Simulation summary

Formula  Space group  Method  r²SCAN energy gap with spin-orbit interaction [eV]  experimental value
GaZnKBr4  P2_1/m, no. 11  r2SCAN + spin-orbit coupling  3.82  -
C12H16N2O3  P-1, no. 2  r2SCAN + spin-orbit coupling  4.65  -
HgLuFrS3  Cmcm, no. 63  r2SCAN + spin-orbit coupling  2.33  -
Mo4GaLi2Rb3O16  I-42d, no. 122  r2SCAN + spin-orbit coupling  4.53  -
Rb3Sc(PO4)2  P-3m1  r2SCAN + spin-orbit coupling  4.81  -
ZnLaAsSe  R-3m, no. 166  r2SCAN + spin-orbit coupling  0.43  -
Zr2ON2  Cm, no. 8  r2SCAN + spin-orbit coupling  1.98  -
C9H10ClNO5S  P-1, no. 2  r2SCAN + spin-orbit coupling  1.97  -
CaN2H14B2  Pbcn, no. 60  r2SCAN + spin-orbit coupling  6.22  -
LaCsTe2  P6_3/mmc, no. 194  r2SCAN + spin-orbit coupling  1.75  -
RbLuSe2O8  C2/m, no. 12  r2SCAN + spin-orbit coupling  4.69  -
NbBa5N5  Pbcm, no. 57  r2SCAN + spin-orbit coupling  1.35  -
Sr4SiAs4  P-43n, no. 218  r2SCAN + spin-orbit coupling  1.35  -
WLaN3  R3m, no. 160  r2SCAN + spin-orbit coupling  0.90  WLaN3 (R3c): band gap 1.2 eV (powder)
Sr2BaTeO6  P2_1/c, no. 14  r2SCAN + spin-orbit coupling  3.91  Sr2BaTeO6 (phase not stated): optical gap 5.16 eV (powder, doped with Dy3+, x = 0.02, diffuse reflectance Tauc plot)
CeBaS3  Pnma, no. 62  r2SCAN + spin-orbit coupling  1.25  -
Os4ThP12  Im-3, no. 204  r2SCAN + spin-orbit coupling  0.51  -
CsHBr2  I4/mcm, no. 140  r2SCAN + spin-orbit coupling  5.19  -
Tl2B2S5  Cmcm, no. 63  r2SCAN + spin-orbit coupling  2.18  -
ScAg3Y2Te6  C2/m, no. 12  r2SCAN + spin-orbit coupling  0.58  -
NaBrF6  R-3, no. 148  r2SCAN + spin-orbit coupling  4.24  -
SnCu2Cl6  R3, no. 146  r2SCAN + spin-orbit coupling  0.95  -
Zn4RbSb3O12  R3, no. 146  r2SCAN + spin-orbit coupling  2.46  -
Bi2LaCs3Se6  C2/m, no. 12  r2SCAN + spin-orbit coupling  1.75  -